When Sr2HfTiO6 [P4/mmm] is calculated with SevenNet-l3i5 (machine-learned potential), the volume is 13.2 Å3/atom.
When a (11-20)-oriented surface of Au3AgIn [P3m1, No. 156] (4.6 Å film) is calculated with GGA-PBEsol, the DOS near E_F (about ±0.2 eV) is 0.293 states/eV per atom.
We ran PET-OMat-S (machine-learned potential) on a (010)-oriented surface of TiVO4 [Cmmm, No. 65] (9.8 Å film) and found that its γ_surf is 0.58 J m⁻².
When a (11-20)-oriented surface of ZrNbC2 [R-3m, No. 166] (9.6 Å film) is calculated with r²SCAN, the γ_surf is 3.29 J m⁻².
We ran GGA-PBEsol on Hf2PtNiSn2 [R3m, No. 160] and found that its elastic modulus C13 is 94.19 GPa, its elastic modulus C33 is 253.2 GPa, its elastic modulus C44 is 76.57 GPa, its Voigt-Reuss-Hill Poisson ratio ν_VRH is 0.280, its longitudinal wave velocity of the polycrystalline aggregate is 4.550 km/s and its transverse elastic wave velocity in the polycrystal is 2.515 km/s.
When rutile VO2 [P4_2/mnm, No. 136] is calculated with LDA, the DOS near E_F (about ±0.2 eV) is 0.780 states/eV per atom.
When a (001)-oriented surface of W2Ag [Fmmm, No. 69] (13.9 Å film) is calculated with r²SCAN+rVV10, the γ_surf is 4.40 J m⁻².
When a (100)-oriented surface of ordered Hf0.5Ti0.5B [Pmn2_1, No. 31] (7.8 Å film) is calculated with GGA-PBE, the vacuum work function is 3.79 eV.
Experimentally, Na6MnCl8 (Fm-3m) has a = 11.227 Å (diffraction). We ran GGA-PBEsol on Suzuki phase Na6MnCl8 and found that its a-axis length is 11.15 Å, its volumetric mass density is 2.285 g/cc, its avg. NN distance r_NN is 2.665 Å and its average distance between Na and its 6 nearest neighbours is 2.795 Å.
We ran GGA-PBE on the (100) surface of HfZrCu [I4mm] (6.3 Å film) and found that its vacuum work function is 3.23 eV.
When VWO5 [Pm, No. 6] is calculated with GGA-PBEsol, the magnetization M is 0.11 μB per atom.
When a neutral Ga-on-In antisite in In2GaAlO6 [P-6m2] (30-atom cell, from the pure elements) is calculated with r²SCAN, the E_form is -0.27 eV.
When Sc4AlGaN6 [C2/m, No. 12] is calculated with GGA-PBEsol, the longitudinal wave velocity of the polycrystalline aggregate is 9.242 km/s, the transverse elastic wave velocity in the polycrystal is 5.474 km/s and the θ_D from the mean sound velocity is 825.4 K.
We ran HSE on gamma-Ge3N4 [Fd-3m, No. 227] and found that its computed maximum gap around the Fermi energy is 3.232 eV and its computed energy of the lowest unoccupied state relative to the highest occupied state is 3.232 eV.
We ran r²SCAN on a Te-for-P substitution (next to 1 Mo, 4 Ta and 1 W) in ordered TaW0.5Mo0.5P2 [Amm2, No. 38] (1 in 12) and found that its a-axis length is 3.301 Å, its cell parameter along the b axis is 6.549 Å, its c-axis lattice parameter is 11.51 Å, its mean dopant-site bond length (CN = 6) is 2.655 Å and its per-atom volume change ΔV/V_0 is 3.036 %.
We ran LDA on B19 TiPt [Pmma, No. 51] (remark: doubtful: it includes the strain energy of another functional's geometry) and found that its ΔE_f is -0.94 eV per atom.
We ran GGA-PBE on a (10-10)-oriented surface of 4H-SiC (8.1 Å film, hydrogen-capped) and found that its ionization potential (IP) is 5.02 eV.
We ran SevenNet-l3i5 (machine-learned potential) on a two-dimensional (2D) nanosheet of ordered W0.5Mo0.5TeS and found that its ΔE_f is -0.49 eV per atom.
Experiment gives undoped SiO2 (quartz, P3121) a band gap of 9.0 eV (approximate). When a Sb-for-Si substitution in low quartz (SiO2) (16.7% Sb) is calculated with PBE+D3, the computed maximum gap around the Fermi energy is 2.751 eV and the computed energy of the lowest unoccupied state relative to the highest occupied state is 0.348 eV.
We ran GGA-PBEsol on a neutral vacant Mo site (site 1 of 2) in VMo3N4 [P-3m1, No. 164] (32-atom cell) and found that its DOS near E_F (about ±0.4 eV) is 0.450 states/eV per atom.
We ran PET-OMat-S+D3(BJ) (machine-learned potential) on InGaSe2 [P-3m1] and found that its elastic modulus C44 is 8.70 GPa.
When SnS2 (P-3m1) is measured, the ionisation energy is 6.44 eV (single crystal, 300 K, slight surface contamination, possible band bending, XPS). When a sheet of 4H-SnS2 [P63mc] (3 layers) is calculated with PBE+D3(BJ), the ionization potential (IP) is 6.65 eV.
When the (110) surface of H4NBr [P-43m] (14.0 Å film) is calculated with PET-OMAD-S+D3(BJ) (machine-learned potential), the γ_surf is 0.28 J m⁻².
When a two-dimensional (2D) nanosheet of ordered GeSe0.5S0.5 is calculated with HSE06@PBE, the computed band gap is 1.88 eV.